At the RPBE level, CaWO4 (space group I41/a) (remark: without LO-TO splitting) shows a top zone-centre optical mode of 883 cm^-1. Experiment gives it a highest zone-centre phonon of 912 cm⁻¹ (scheelite, single crystal, Raman, Ag mode). According to vdW-DF3-opt2, spinel LiTi2O4 (space group Fd-3m) (remark: without LO-TO splitting) has a top zone-centre optical mode of 626 cm^-1. As measured, LiTi2O4 (Fd-3m) has a highest zone-centre phonon of 625.4 cm⁻¹ (film, 294 K, polarised Raman scattering).